Simulation summary

GW (G0W0@PBE) run on zinc telluride (ZnTe), at 4 GPa finished: calculated smallest valence-to-conduction band gap at the same k-point = 2.184 eV; vs expt.: ZnTe (F-43m) at ambient pressure: band gap = 2.26 eV (298 K)
PW91 run on BiRuO₃ (space group P4mm) (remark: doubtful: it includes the strain energy of another functional's geometry) finished: ΔEf = -0.82 eV/atom
DFT-HSE06 run on platinum(IV) selenide (PtSe₂), 2D sheet finished: conduction band minimum below the vacuum level = 4.28 eV
DFT-r2SCAN run on rock-salt ScS (space group Fm-3m), +3% biaxial strain in the (111) plane finished: mean atomic volume = 18.2 Å^3/atom; vs expt.: unstrained ScS (Fm-3m): volume = 17.23 Å³/atom (diffraction)
MACE-MPA-0 (machine-learned potential) run on HfTi₃N₄ (space group P4/mmm), -1.5% biaxial strain in the (100) plane finished: strain energy = 6.880 meV per atom, half-trace of the in-plane stress tensor (compression negative) = -7.311 GPa
DFT-PBEsol run on Sc₂BiAlO₆ (space group Cm) finished: ΔEf = -2.79 eV/atom
DFT-PBE run on PbSnCdS₃ (space group I4mm) finished: electronic density of states near the Fermi level (within about 0.2 eV) = 0.043 states/eV per atom
WC run on Na₂Mn₃TaO₈ (space group R3̄m) (remark: not the ground state) finished: magnetic moment per atom = 0.86 μB/atom
HSE06@PBE run on Mg₆SnZnSe₈ (space group C2/m), -3% biaxial strain in the (001) plane, other dimensions held finished: calculated smallest valence-to-conduction band gap at the same k-point = 2.166 eV
PW91 run on beta-caesium chloride (remark: doubtful) finished: hole eff. mass (directional harmonic avg.) = 1.851 m0
DFT-r2SCAN run on sodium tetrafluoroantimonate(III) (NaSbF₄) (space group R3̄m) (remark: doubtful) finished: hole eff. mass (directional harmonic avg.) = 2.851 m0
DFT-PBEsol run on MnCoS (space group P4/nmm) finished: calculated density = 6.078 g/cm^3, nearest-neighbor distance averaged over all atoms = 2.276 angstrom